PBE gives Nb3HfN4 (space group C2/c, #15) a mean atomic volume of 10.9 Å3/atom.
PBE predicts that LiF2H (space group R-3m, #166) (biaxial ε∥ = +1%, (0001) plane) has a mean atomic volume of 8.9 Å3/atom.
PBE gives Pb2TlCsF6 (space group R3, #146) a mean atomic volume of 22.5 Å3/atom.
MACE-MPA-0 (machine-learned potential) gives TmNaO2 (space group I4_1/amd, #141) (biaxial ε∥ = -1.5%, (001) plane) a mean atomic volume of 13.2 Å3/atom.
PBEsol gives HgPbSTe (space group P4/mmm, #123) a mean atomic volume of 26.9 Å3/atom.
PET-MAD-S 1.6 (machine-learned potential) gives rock salt lanthanum monosulfide a mean atomic volume of 25.6 Å3/atom. In experiments on LaS (Fm-3m), the volume is 24.24 Å³/atom (diffraction).
MACE-MPA-0 (machine-learned potential) predicts that Al3InC3 (space group P-6m2, #187) ([1-100] axis strained uniaxially by +0.75%) has a mean atomic volume of 13.7 Å3/atom.
PBE gives LaBa2SbO6 (space group R-3, #148) (biaxial ε∥ = -2%, (0001) plane) a mean atomic volume of 16.2 Å3/atom.
PBE+D3(BJ) gives PtNbTe4 (space group P2/m, #10) a mean atomic volume of 25.8 Å3/atom.
PET-MAD-S 1.6+D3(BJ) (machine-learned potential) predicts that ZnCd2Cl6 (space group C2/m, #12) (biaxial ε∥ = +0.8%, (010) plane) has a mean atomic volume of 23.7 Å3/atom.
PET-MAD-S 1.6 (machine-learned potential) gives Zr3Si3N8 (space group P-6, #174) (biaxial ε∥ = +1.6%, (0001) plane) a mean atomic volume of 13.9 Å3/atom.
PBE gives VNCl (space group Cmmm) (at 6 GPa) a mean atomic volume of 13.2 Å3/atom.
LDA predicts that ordered ZnSe0.8Te0.2 (space group I-4m2, #119) has a mean atomic volume of 22.5 Å3/atom.
r²SCAN gives AlIn4PAs4 (space group Cm, #8) a mean atomic volume of 26.6 Å3/atom.
MACE-MPA-0 (machine-learned potential) gives V2WNbO8 (space group P2/m, #10) ([100] axis strained uniaxially by +0.75%) (remark: doubtful: it relaxed to a cell whose proportions differ from the given one's by over 8%) a mean atomic volume of 11.6 Å3/atom.
rev-vdW-DF2 predicts that SnZnS2 (space group P-6m2) has a mean atomic volume of 27.3 Å3/atom.
r²SCAN predicts that MgInAlO4 (space group Imma) (-2.25% biaxial strain in the (001) plane) has a mean atomic volume of 10.9 Å3/atom.
PBEsol gives rhodium metal (space group Fm-3m, #225) a mean atomic volume of 13.5 Å3/atom. Experimentally, it has a volume of 13.75 Å³/atom (diffraction).
LDA gives PbCd3Te4 (space group R3m) a mean atomic volume of 36.0 Å3/atom.
r²SCAN gives SnTiBa2O6 (space group P4/mmm, #123) ([001] axis strained uniaxially by -1%) a mean atomic volume of 13.4 Å3/atom.
PET-OMat-S (machine-learned potential) predicts that GeGa2S4 (space group I-4m2) has a mean atomic volume of 19.7 Å3/atom.
PET-OMat-S (machine-learned potential) predicts that SnAlAu2 (space group P-6m2, #187) ([0001] axis strained uniaxially by -2.25%) has a mean atomic volume of 21.2 Å3/atom.
PBE+D3 gives Bi3SbSeTe5 (space group Cm, #8) (biaxial ε∥ = +1%, (100) plane) a mean atomic volume of 33.8 Å3/atom.
MACE-MPA-0 (machine-learned potential) predicts that Al4GaIn2P7 (space group Imm2, #44) (biaxial ε∥ = -0.5%, (001) plane) has a mean atomic volume of 22.2 Å3/atom.
PBE+D3 gives InSbS3 (space group Cm, #8) (at p = 0.5 GPa) a mean atomic volume of 29.9 Å3/atom.
rigid-ion Morse (force field) gives Ti3Ba4O10 (space group Cmce, #64) (at p = 6 GPa) a mean atomic volume of 13.3 Å3/atom.
PBEsol gives barium manganite (space group P6_3mc, #186) (ferromagnetic configuration) a mean atomic volume of 13.4 Å3/atom. Experiment gives BaMnO3 (P63/mmc) a volume of 13.03 Å³/atom (diffraction).
PBEsol gives ordered W0.5Mo0.5N (space group P-6m2, #187) (biaxial ε∥ = -1.2%, (0001) plane) a mean atomic volume of 9.7 Å3/atom.
PBEsol gives Nb3Mo3C4 (space group P4mm) (+0.8% biaxial strain in the (001) plane) a mean atomic volume of 12.2 Å3/atom.
PBE+D3(BJ) predicts that ordered InSe0.5S0.5 (space group P-6m2, #187) has a mean atomic volume of 27.4 Å3/atom.
PBE predicts that alpha-manganese(II) sulfate (biaxial ε∥ = +1.5%, (100) plane) has a mean atomic volume of 12.8 Å3/atom. When unstrained MnSO4 (Cmcm) is measured, the volume is 12.09 Å³/atom (diffraction).
PBEsol predicts that TaSi2C3 (space group P3m1) (-1.5% uniaxial strain along [0001]) has a mean atomic volume of 11.5 Å3/atom.